Calculated properties

PtGe2 (space group Pnnm) was studied in r2SCAN meta-GGA, where its V/N equals 17.7 Å^3/atom. Experimentally, PtGe2 (Pnnm) has a volume of 17.39 Å³/atom (diffraction).
Ba3Pd4As4 (space group Pmmm) was studied in r2SCAN meta-GGA, where its crystallographic density D_x equals 7.28 g/cm3, its energy above the convex hull of competing phases equals 0 meV/atom, its energy of cohesion equals 4.06 eV atom⁻¹ and its D(E_F) equals 0.31 per eV per atom.
BaLaCuS3 (space group Pnma) was studied in HSE06 hybrid DFT, where its V/N equals 23.7 Å^3/atom.
Mo3Mn3B4 (space group Amm2) was studied in r2SCAN meta-GGA, where its V/N equals 10.3 Å^3/atom.
Within r2SCAN meta-GGA, Cd4Ga2O7 (space group P6_3/mmc) is found to have an E_form of -1.41 eV atom⁻¹.
yttrium aluminium monoclinic (Y4Al2O9) was studied in r2SCAN0, where its magnetic moment equals 0.00 μB/atom.
CuBe2GaSe4 (space group I-42m) was studied in the Bethe-Salpeter equation for an X-ray absorption spectrum (on r2SCAN's bands), where its BSE absorption cross-section at the first Be K-edge peak equals 11.4 Mb.
YRu2CP (space group Cmcm) was studied in r2SCAN meta-GGA, where its pressure derivative of the highest zone-centre vibrational frequency equals 4.50 cm⁻¹ per GPa, its mode Grüneisen parameter γ_i for the highest zone-centre optical mode equals 0.99, its pressure coefficient of the highest-frequency Raman mode equals 3.96 cm⁻¹ per GPa, its smallest zone-centre mode Grüneisen parameter γ_i (ω > 50 cm⁻¹) equals 0.59 and its bulk modulus under hydrostatic pressure equals 201 GPa.
Within r2SCANh, AgZn2BO4 (space group Pc) is found to have a V/N of 10.5 Å^3/atom.
AgInSnSe4 (space group I-4) was studied in r2SCAN+rVV10, where its bulk modulus B equals 30 GPa.
Ti3PdAl4 (space group P4/mmm) was studied in time-dependent r2SCAN, where its main peak position of the TDDFT energy-loss function equals 17.0 eV.
Within r2SCAN meta-GGA, Co4Ir5 (space group Immm) is found to have a largest local moment of 1.91 μB, a magnetic polarization J of 0.00 T, an abs(P(E_F)) of 0.00 % and an energetic preference for ferromagnetism over the lowest-lying alternative ordering of -27 meV per magnetic atom.
Tb2Rh6Si (331) (space group Fm-3m) was studied in r2SCAN meta-GGA, where its vacuum work function equals 4.05 eV.
Within r2SCAN+DMFT at 600 K with no U on the anions, MgNi4O8 (space group R-3m) is found to have a photon energy at which an insulator's DMFT absorption coefficient reaches 5 μm⁻¹ of 1.7 eV, a solar-weighted absorptance of a 200 nm layer from dynamical mean-field theory of 64.2 %, a DMFT-calculated linear absorption coefficient for 633 nm light of 13.8 per μm and a reflectance at a wavelength of 633 nm from dynamical mean-field theory of 36 %.
Within r2SCAN meta-GGA, CuNiF6 (space group R-3) is found to have an E_form of -1.79 eV atom⁻¹.
Li2TiN2 (space group P-3m1) was studied in r2SCAN meta-GGA, where its E_form equals -1.23 eV atom⁻¹.